- dithallium tritelluride (space group Cc): r²SCAN+rVV10 atomic volume 34.9 A^3/atom [experiment: volume 32.91 Å³/atom (diffraction)]
- LiMgNiSb (space group F-43m): r²SCAN ρ(300 K) for 8 nm × 8 nm wire from r2SCAN 100.4 uOhm cm
- aluminum vanadate (space group Pc): r²SCAN+rVV10 formation energy from the elements -2.83 eV/atom
- SrBrO2(ClO2) (space group Cm): r²SCAN ρ 3.78 g/cc, energy relative to competing phases 348 meV atom⁻¹, energy of cohesion 3.06 eV/atom
- potassium sulfide (space group Pnma): HSE calculated smallest direct gap 3.44 eV
- Na3LuF6 (space group P2_1/c): r²SCAN (remark: without LO-TO splitting) highest Γ-point phonon frequency 478 1/cm
- Zr3Cu4Zn (space group Im-3m): r²SCAN (remark: the magnetic order is undecided) magnetic moment 0.06 μB per atom
- lead selenite (space group R3m): r²SCAN+rVV10 ρ 6.77 g/cc, energy relative to competing phases 43 meV atom⁻¹, energy of cohesion 3.99 eV/atom [experiment: PbSeO3 (molybdomenite, monoclinic, P21/m): density 7.07 g/cm³ (directly measured density)]